rVV10 gives AlGa3O4F4 [P3m1] (remark: without LO-TO splitting) a highest zone-center phonon frequency of 685 cm-1.
GFN1-xTB (tight binding) gives yttrium gallium nitride (YGa3N4) [Pmm2] (remark: without LO-TO splitting) a highest zone-center phonon frequency of 604 cm-1.
RPA@r2SCAN predicts that BaBiAsO6 [P312] has a formation energy of -1.73 eV/atom.
HSE06 gives niobium molybdenum silicide (NbMo2Si6) [C222] ((001) biaxial strain, ε = -2%) a volume of 13.1 Å³/atom.
HSE06 predicts that In5AlP4As2 [P3m1] ((0001) biaxial strain, ε = +2.4%) has a strain normal to the (0001) plane of -1.176 %.
LDA predicts that lithium copper germanide (LiCu2Ge) [Fm-3m] has a bulk modulus of 120 GPa.
PET-OMat-S+D3(BJ) (machine-learned potential) predicts that scandium aluminum nitride (ScAl4N5) [I-4m2] has a bulk modulus of 184 GPa.
PBEsol gives A15 V3Ga [Pm-3n] a density of 7.019 g/cm³, a mean distance to the nearest neighbour of 2.431 Å, a lattice constant a of 4.722 Å and a mean distance from the Ga site to its 12 nearest neighbours of 2.640 Å. When V3Ga (Pm-3n) is measured, the density is 6.64 g/cm³ (x-ray lattice parameters) and a = 4.82 Å (powder).
PET-OMat-S (machine-learned potential) predicts that Sc2TiGeN [P4/mmm] has a shear modulus (Hill average) of 64.18 GPa, a Young's modulus (Hill average) of 163.5 GPa, an elastic constant C11 of 214.9 GPa, an elastic constant C12 of 50.92 GPa, an elastic constant C13 of 73.38 GPa and an elastic constant C33 of 272.0 GPa.
GW (G0W0@HSE06) gives Mg2Hg2Se3Te [P3m1] ((0001) biaxial strain, ε = +2%) a calculated band gap of 1.00 eV.
PBEsol predicts that intermetallic ScHf3Zr2 [P-62m] (remark: without LO-TO splitting) has a highest zone-center phonon frequency of 218 cm-1.
CHGNet 0.3.0 (machine-learned potential) predicts that C40 VSi2 [P6222] (uniaxial strain ε = +2.4% along [11-20]) has a lowest optical phonon at the zone centre (negative if imaginary) of 19.22 cm⁻¹.
HSE06 gives Ir2AsPO8 [Imm2] a calculated band gap of 1.21 eV.
PBEsol gives CsRbLi2Sn2S4 [Cm] a transverse speed of sound in a polycrystal of 1.448 km/s and an elastic Debye temperature of 160.2 K.
MACE-MPA-0 (machine-learned potential) predicts that intermetallic Ti6CuSn2 [P-62m] has a formation energy of -0.20 eV/atom.
HSE06 predicts that wurtzite ZnS (sheared by +1.5% between the [0001] and [1-100] axes) has a calculated band gap of 3.44 eV. When unstrained ZnS (2H, P63mc) is measured, the band gap is 3.91 eV (2 K, gap at Gamma).